Simulation summary

| Compound | Space group | System | Theory | Result | experiment |
|---|---|---|---|---|---|
| sphalerite ZnTe | - | -1.2% equibiaxial strain in (001) | PBEsol on HSE06 bands+SOC | electron mobility averaged over all directions at 300 K 1459 cm²/Vs; electron mobility (strain-plane average, 300 K) 1462 cm²/Vs; μn (300 K, normal to strain plane) 1454 cm²/Vs; 300 K hole mobility μp, avg. over crystal directions 219.6 cm²/Vs; average μh in the strain plane at 300 K 241.0 cm²/Vs; 300 K hole mobility in the direction normal to the strained plane 176.7 cm²/Vs | ZnTe (F-43m): hole mobility = 0.01 m²/(V s), or 100 cm²/(V s) (300 K, p-type); unstrained ZnTe (zincblende, F-43m): electron mobility = 340 cm²/(V s) (300 K, intrinsic) |
| LiBSiO4 | I-4, #82 | +0.8% equibiaxial strain in (001) | GGA-PBEsol | a-axis lattice constant 4.442 Å; unit cell dimension c 6.790 Å; volumetric mass density 2.722 g/cm3; mean nearest-neighbor separation 1.578 Å; shortest Li nearest-neighbour distance 2.033 Å; longest Li bond length in the first coordination shell 2.033 Å | unstrained LiBSiO4 (I-4): a = 4.399, c = 6.837 Å |
| α-MgH2 | - | P = 7.5 GPa | HSE06@PBE | theoretical bandgap 4.87 eV | - |
| fluorite-type HgF2 | - | P = 6 GPa | GGA-PBEsol | lowest q = 0 optical phonon frequency ν_opt (minus sign if imaginary) 226.2 cm-1; orientation-averaged phonon thermal conductivity at 300 K 4.203 W m⁻¹ K⁻¹; κl,avg (300 K, no isotope scattering) 4.207 W m⁻¹ K⁻¹ | - |
| AlB2-type TiB2 | P6/mmm | -3% biaxial strain in the (0001) plane | r2SCAN meta-GGA | V/N 8.1 Å3/atom | unstrained TiB2 (P6/mmm): volume = 8.59 Å³/atom (diffraction) |
| Ti2RuMo | P4/mmm, #123 | - | GGA-PBEsol | elastic stiffness coefficient c13 134.3 GPa; elastic stiffness coefficient c33 342.7 GPa; elastic stiffness coefficient c44 75.21 GPa; directionally averaged bare plasma frequency 6.749 eV; unscreened plasma energy in the basal plane 6.932 eV; free-carrier plasma energy in the c direction 6.367 eV | - |
| RhRu | P3m1 | - | GGA-PBEsol | ρλ figure of merit for basal-plane transport 4.275 10⁻¹⁶ Ω m²; product of resistivity and electron mean free path along the c direction 7.464 10⁻¹⁶ Ω m² | - |
| CoCuGa2 | Fm-3m, #225 | in the unit cell of CoCuAl2 | GGA-PBEsol | N(E) within ~0.2 eV of EF 0.511 states/eV per atom; average vF 5.781 10⁵ m/s; largest on-site spin moment 0.000 μ_B; directionally averaged bare plasma frequency 6.381 eV; product of resistivity and electron mean free path, averaged over directions 7.598 10⁻¹⁶ Ω m² | - |